Calculated properties

Crystal; Space group; Case; Theory; Remark; Result; observed
AgBSi; P6_3/mmc; -; GGA-PBEsol; -; density of states within about 0.2 eV of the Fermi level 0.149 states/eV per atom; -
Mg2CdPAs; P3m1; -; GGA-PBE; -; lowest optical phonon at the zone centre (negative if imaginary) 105.6 cm⁻¹; -
BaAg2In; R-3m; -; PET-OMat-S (machine-learned potential); -; formation energy -0.3 eV/atom; -
Ca4SnPbO8; P2/m; -; GGA-PBE; -; volume 14 Å³/atom; -
Ru3O4; Fd-3m; -; rSCAN; -; magnetic moment 0.0 μB/atom; -
Sc7InN8; C2/m; (010)-plane biaxial strain: +0.5%; GGA-PBE; -; "lattice constant a 11.17 Å; lattice constant b 6.400 Å; lattice constant c 5.586 Å; density 4.778 g/cm³; mean distance to the nearest neighbour 2.240 Å; shortest distance from In to its first shell of neighbours 2.328 Å"; -
MoAl; Cmmm; ε_[100] = +3%, uniaxial; DFT-LDA; doubtful; mean Fermi velocity 5.951 10⁵ m/s; -
SrGa2HfO6; Imm2; -; SevenNet-0 (machine-learned potential); -; volume 12 Å³/atom; -
RbWP2F; P4/mmm; -; r²SCAN; -; "density 5.777 g/cm³; mean distance to the nearest neighbour 2.507 Å; lattice constant a 4.698 Å; mean distance from the P site to its 2 nearest neighbours 2.349 Å"; -
Co2PtNi; C2/m; -; GGA-PBEsol; -; calculated band gap 0.0 eV; -
MgCdTe2; P-4m2; -2.4% uniaxial strain along [001]; GGA-PBE; -; calculated smallest direct gap 1.364 eV; -
Hf4Tl3; P6/mmm; -; r²SCAN; -; density of states within about 0.2 eV of the Fermi level 0.255 states/eV per atom; -
Ba2MnIr4Ge4; Cmcm; -; GGA-PBE; -; formation energy -0.5 eV/atom; -
cubic Sr2NiWO6; Fm-3m; -2.4% biaxial strain in the (111) plane, other dimensions held; GGA-PBEsol; -; "largest spin moment on one atom 1.594 μB; energy relative to the unstrained cell 18.08 meV/atom; mean in-plane stress, positive in tension -10.15 GPa"; Sr2NiWO6 (I4/m): ordered moment 1.9 μB (for Ni, give or take 0.2, at 1.5 K, by neutron diffraction, on a powder)
RuPt2Ni3Si3; Amm2; -; SevenNet-l3i5 (machine-learned potential); -; volume 13 Å³/atom; -
Al3NPAs; P3m1; ε_[0001] = +0.75%, uniaxial; GGA-PBE; -; mean transverse strain -0.187 %; -